Calculated properties

r2SCAN meta-GGA gives CdZn₂S₃ (cadmium zinc sulfide) (I4̄m2) a mean lattice thermal conductivity at 300 K of 11.63 W/(m K), a lattice thermal conductivity across the c axis at 300 K of 12.83 W/(m K) and a mean lattice thermal conductivity at 300 K with a single isotope of each element of 12.35 W/(m K).
DFT-LDA gives AlSCl (R3m) a theoretical band gap of 3.40 eV.
DFT (PBEsol) predicts that YGa3N4 (I-42m) has a theoretical smallest direct gap of 2.013 eV.
DFT (PBEsol) predicts that Cu₂SnTe₃ (copper tin telluride) (Imm2) has a density of states within about 0.2 eV of the Fermi level of 0.152 states/eV per atom.
PET-MAD-S 1.6+D3(BJ) (machine-learned potential) predicts that Bi₄Sb₂Se₃ (P3̄m1) (with the lattice vectors of Bi₄As₂Se₃) has a lowest optical phonon at the zone centre (negative if imaginary) of 27.68 cm⁻¹.
Experiment gives MnB (Pnma) a saturation moment per atom of 0.96 μB (extrapolated to 0 K). TM gives FeB-type manganese monoboride a net moment of 0.95 μB per atom.
HSE06+BSE gives InAl2N3 (I-4m2) a refractive index at 589 nm with excitons of 2.478.
rVV10 predicts that Sn₂ZrF₈ (tin zirconium fluoride) (C2/m) (remark: without LO-TO splitting) has a top optical phonon of 566 cm⁻¹.
As measured, AlN (F-43m) has a highest zone-centre phonon of 646 cm⁻¹ (film, infrared spectroscopic ellipsometry). AM05 gives AlN (F-43m) (+2.4% shear strain between [001] and [110]) (remark: without LO-TO splitting) a top optical phonon of 659 cm⁻¹.
optB86b-vdW+U predicts that Ba2Sc2O5 (C2/m) has a theoretical band gap of 3.69 eV.
DFT (PBEsol) gives zinc-blende GaSb (F-43m) (+1.6% biaxial strain in the (111) plane) an energy relative to the unstrained cell of 4.870 meV/atom and a mean in-plane stress, positive in tension of 1.718 GPa.
PET-OMat-S (machine-learned potential) gives NiCo₂SiGe (P6̄m2) (remark: without LO-TO splitting) a top optical phonon of 457 cm⁻¹.
HSE06 hybrid DFT predicts that Mg₅CdO₆ (magnesium cadmium oxide) (P3̄m1) has a theoretical band gap of 4.11 eV.
MGGAC predicts that BaSiS₃ (C2/m) has a theoretical smallest direct gap of 3.971 eV.
DFT (PBEsol) predicts that Ag₃Ge (silver germanide) (Pm3̄m) has a density of states within about 0.2 eV of the Fermi level of 0.311 states/eV per atom, a mean Fermi velocity of 10.57 10⁵ m/s, a shear modulus (Hill average) of 26.18 GPa, a Young's modulus (Hill average) of 72.71 GPa, an elastic constant C11 of 131.6 GPa and an elastic constant C12 of 97.71 GPa.
r2SCAN meta-GGA predicts that Si₅C (P6̄m2) (-2% [11̄00] uniaxial strain) has a lattice constant a of 3.529 Å, a lattice constant c of 18.12 Å, a density of 2.557 g/cm³, a mean distance to the nearest neighbour of 2.117 Å, a shortest distance from C to its first shell of neighbours of 1.923 Å and a longest distance from C to its first shell of neighbours of 2.141 Å.
LAK gives ZrTa5Pt2 (P-4m2) a volume of 18.2 Å³ per atom.
In the lab, unstrained GaP (F-43m) shows a volume of 20.24 Å³/atom (diffraction). DFT (PBEsol) predicts that wurtzite gallium monophosphide (P6₃mc) ((101̄0) biaxial strain, ε = +2.4%) has a volume of 20.8 Å³ per atom.
r2SCAN+D3(BJ) predicts that silicon(IV) bromide (I4̄2m) (at 4 GPa) (remark: without LO-TO splitting) has a top optical phonon of 487 cm⁻¹.
SevenNet-l3i5 (machine-learned potential) predicts that MgPdO3 (P6322) has an energy of formation of -1.14 eV per atom.
vdW-DF2 predicts that mercuric silicofluoride (R3̄) (remark: without LO-TO splitting) has a top optical phonon of 624 cm⁻¹.
r2SCAN meta-GGA predicts that the Mg-La compound MgLa₂ (Cmcm) ((001) biaxial strain, ε = +0.5%) has a theoretical band gap of 0.00 eV.
PBEsol on HSE06 bands+SOC predicts that GaAl₂N₃ (gallium aluminum nitride) (Imm2) (-0.75% [001] uniaxial strain) has an electron mobility at 300 K (mean over directions) of 478.4 cm²/(V s), an electron mobility at 300 K (along the stress) of 499.6 cm²/(V s), an electron mobility at 300 K (across the stress, on average) of 467.8 cm²/(V s), a hole mobility at 300 K (mean over directions) of 38.53 cm²/(V s), a hole mobility at 300 K (along the stress) of 32.22 cm²/(V s) and a hole mobility at 300 K (across the stress, on average) of 41.69 cm²/(V s).
AK13 gives the Ba-Bi compound BaBi (P6̄2m) a mean electron mass of 0.20 electron masses.
rSCAN predicts that AgTeF₆ (Fm3̄m) has a density of states within about 0.2 eV of the Fermi level of 0.173 states/eV per atom.
HSE06 hybrid DFT gives the Mn-Au compound MnAu₅ (P6̄2m) (at 3 GPa) a theoretical band gap of 0.00 eV.
HSE06 hybrid DFT predicts that NbMoN (niobium molybdenum nitride) (P4/nmm) (remark: without LO-TO splitting) has a top optical phonon of 609 cm⁻¹.
BEEF-vdW gives Ti2Ir (I4/mmm) an energy of formation of -0.71 eV per atom.
PET-MAD-S 1.6 (machine-learned potential) predicts that Ge4SnSSe4 (R3m) (remark: doubtful: it relaxed to a cell whose proportions differ from the given one's by over 8%) has a shear modulus (Hill average) of 19.28 GPa, a Young's modulus (Hill average) of 47.31 GPa, an elastic constant C11 of 77.47 GPa, an elastic constant C12 of 20.50 GPa, an elastic constant C13 of 24.13 GPa and an elastic constant C33 of 22.79 GPa.
DFT (PBEsol) predicts that the Mg-In compound Mg₃In (P6₃/mmc) has a resistivity from phonons at 300 K (in the basal plane) of 9.186 μΩ cm, a resistivity from phonons at 300 K (along c) of 8.595 μΩ cm, an electron-phonon coupling constant λ of 0.420 and an electrons' mean free path at 300 K of 12.07 nm.
MACE-MPA-0 (machine-learned potential) gives PbCdSn₂Se₄ (lead cadmium tin selenide) (P2/m) a bulk modulus of 48 GPa.
rev-vdW-DF2 predicts that Ca₂HfZrSb₃P (Pm) has a density of states within about 0.4 eV of the Fermi level of 0.267 states/eV per atom and an energy of mixing from Ca2HfZrSb4 and Ca2HfZrP4 in the P2/m structure of 35.30 meV/atom.